Computed values

r2SCAN meta-GGA run on triclinic InSb₂Se (P1̄), (010) slab, 20.9-Å-thick slab finished: theoretical min. direct gap = 0.953 eV
HSEsol run on MgSn3O4 (C2/m), sheet, 1 layer finished: theoretical min. direct gap = 3.106 eV
SOGGA run on tetragonal Rb₃AuI₂ (I4/mmm), (100) slab, 5.1-Å-thick slab finished: theoretical min. direct gap = 3.480 eV
PBEsol+D3 run on Zn5S4Te (I-4), (100) surface, 4.3 Å film finished: theoretical min. direct gap = 2.266 eV
WC run on delafossite ScAgO₂, (112̄0) slab, 9.6-Å-thick slab finished: theoretical min. direct gap = 2.361 eV
DFT (PBEsol) run on SrGeN2 (P21/c), (001) surface, 7.9 Å film finished: theoretical min. direct gap = 1.411 eV
HSE06 hybrid DFT run on PbF3 (Fm-3m), (001) surface, 4.5 Å film finished: theoretical min. direct gap = 5.182 eV
HSE06 hybrid DFT run on monoclinic Bi₃GaO₆ (P2₁/c), (001) slab, 16.2-Å-thick slab finished: theoretical min. direct gap = 3.069 eV
r2SCAN+D3(BJ) run on monoclinic RhNbO₄ (P2/c) finished: theoretical min. direct gap = 0.919 eV
HSE06 hybrid DFT run on cubic RhAsS (P2₁3), (001) slab, 11.5-Å-thick slab finished: theoretical min. direct gap = 0.914 eV
HSE06 hybrid DFT run on orthorhombic CsCu₅Se₃ (Pmma), (100) slab, 9.9-Å-thick slab finished: theoretical min. direct gap = 1.150 eV; vs experiment: bulk CsCu5Se3 (Pmma): band gap 1.4 eV (optical absorption)
r2SCAN meta-GGA run on monoclinic BaWN₃ (C2/m), (010) slab, 7.7-Å-thick slab finished: theoretical min. direct gap = 1.206 eV
HSE06 hybrid DFT run on CuNiSbS3 (P212121), (001) surface, 12.1 Å film finished: theoretical min. direct gap = 1.843 eV
HSE03 run on Sr₂BiI, thin film exposing the (112̄0) face, approximately 10 Å thick, indexed in the unit cell of the ordered structure finished: theoretical min. direct gap = 1.131 eV
HSE06 hybrid DFT run on orthorhombic In₄AlAsSb₄ (Imm2), (010) slab, 9.0-Å-thick slab finished: theoretical min. direct gap = 1.214 eV
r2SCAN meta-GGA run on Sc2GaAlN4 (C2/m), (010) surface, 4.6 Å film finished: theoretical min. direct gap = 0.963 eV